Calculated properties

HgW2Se2S2 (R-3m) / r2SCAN meta-GGA / computed VBM–CBM gap: 0.83 eV
NiIn8Te6 (Fm-3m) / r2SCAN meta-GGA / computed VBM–CBM gap: 0.00 eV
SrHfO3 (Pnma) / HSE06 hybrid DFT / computed Eg^dir: 5.85 eV [experiment: SrHfO3 (Pnma): band gap = 6.1 eV (film, spectroscopic ellipsometry)]
SrBi (P-62m), no spin / r²SCAN+rVV10 / theoretical density: 6.29 g/cm³ / atomisation energy per atom: 3.26 eV per atom / DOS at the Fermi level: 0.258 per eV per atom
ZnUO4(101) (P2/c) / r2SCAN meta-GGA / ionization energy: 7.66 eV
Ti2TaCN2 (P4/nmm) / r2SCAN meta-GGA / theoretical density: 8.68 g/cm³ / energy relative to competing phases: 37 meV atom⁻¹ / atomisation energy per atom: 7.24 eV per atom / DOS at the Fermi level: 0.35 per eV per atom
PrPtSi (I41md) / r2SCAN meta-GGA / shear modulus of elasticity: 43 GPa / E-modulus: 114 GPa
TiSn3O8 (Pmm2) / r2SCAN meta-GGA / cell volume per atom: 11.7 Å³/atom
beta-Si3N4 (P63/m) / HSE06 hybrid DFT / cell volume per atom: 10.4 Å³/atom [experiment: volume = 10.40 Å³/atom (295 K, diffraction)]
K6Li4Ba5Mg5H30 (R-3m) / DD-RSH-CAM with spin-orbit coupling / computed DD-RSH-CAM minimum direct gap minus fundamental gap: 0.43 eV
Hf3Ni3Pt9In (P-6m2) / r2SCAN meta-GGA (remark: the magnetic order is undecided) / maximum local magnetic moment: 0.35 Bohr magnetons / volume magnetization μ0M: 0.04 T / absolute spin polarisation at the Fermi level: 72 % / ferromagnetic stabilization energy relative to the lowest competing magnetic order: 4 meV per magnetic atom
Li3La3Te2O12 (Ia-3d) / HSE06 hybrid DFT / computed VBM–CBM gap: 5.11 eV
HgGa2S3Cl2 (Amm2) / r²SCAN+rVV10 / theoretical density: 4.50 g/cm³ / atomisation energy per atom: 3.18 eV per atom
CuHgBeAlTe4 (I-4) / HSE06 hybrid DFT / computed Eg^dir: 1.75 eV / computed band gap with SOC: 1.51 eV
PtAg2(001) (Cmcm), sites: 1 / RPA, on RPBE's structures / RPA adsorption energy of O: 0.99 eV / RPA adsorption energy of OH: 0.36 eV / RPA adsorption energy of O relative to that of OH: 0.63 eV
NaBaSb (P-62m) / HSE06 hybrid DFT / computed Eg^dir: 1.37 eV / computed band gap with SOC: 1.24 eV
Ca2BN2H (I4/mmm) / r²SCAN0 / total magnetic moment per atom: 0.00 μB per atom
BaTiTeO6 (P312) / HSE06 hybrid DFT / computed VBM–CBM gap: 4.19 eV
NiTi11O24 (Pmma) / r2SCAN meta-GGA / total magnetic moment per atom: 0.00 μB per atom
Sr3TeO6 (P-1) / HSE06 hybrid DFT / heat of formation: -2.37 eV per atom
Rh2FeGa (Fm-3m), double counting: fixed, kelvin: 600 / r²SCAN+DMFT at 600 K with a fixed double counting, paramagnetic / DMFT spectral gap in the paramagnetic state: 0.0 eV / DMFT long-time local moment along one axis in the paramagnetic state, maximum over sites: 2.99 Bohr magnetons / max. local √⟨m_z²⟩ (DMFT): 3.12 Bohr magnetons
Ca3Ga3TaSi2O14 (P321) / r²SCANh / cell volume per atom: 12.2 Å³/atom [experiment: volume = 12.34 Å³/atom (293 K, diffraction)]
Ni9Al2O12 (C2/m), (112) surface / r²SCAN+U / γ_surf: 1.59 J/m^2
CsCuCl2 (I4/mcm) / r2SCAN meta-GGA / shear modulus of elasticity: 6 GPa / E-modulus: 15 GPa
CsPt8Si8 (P4/m) / r2SCAN meta-GGA / bulk modulus B: 130 GPa
Lu2S3 (Pbcn) / r²SCAN+rVV10 / total magnetic moment per atom: 0.00 μB per atom
GaAlGeSiSe2 (R-3m) / r²SCAN+rVV10 / bulk modulus B: 39 GPa
AgMg2GaSe4 (I-42m) / HSEsol / heat of formation: -0.98 eV per atom
GeSi2 (P-6m2) / r2SCAN meta-GGA / heat of formation: 0.03 eV per atom
Cs3CaMgZnAs3(100) (Aem2) / HSE06, as a correction to r²SCAN+rVV10 / ionization potential from the HSE06 hybrid functional: 1.74 eV / HSE06 electron affinity of the most stable surface: 0.04 eV
Cu2Zn2Ge (P-3m1) / DFT (PBEsol) / heat of formation: 0.00 eV per atom
FeSi-type OsSi(100) (P213) / r2SCAN meta-GGA / γ_surf: 2.41 J/m^2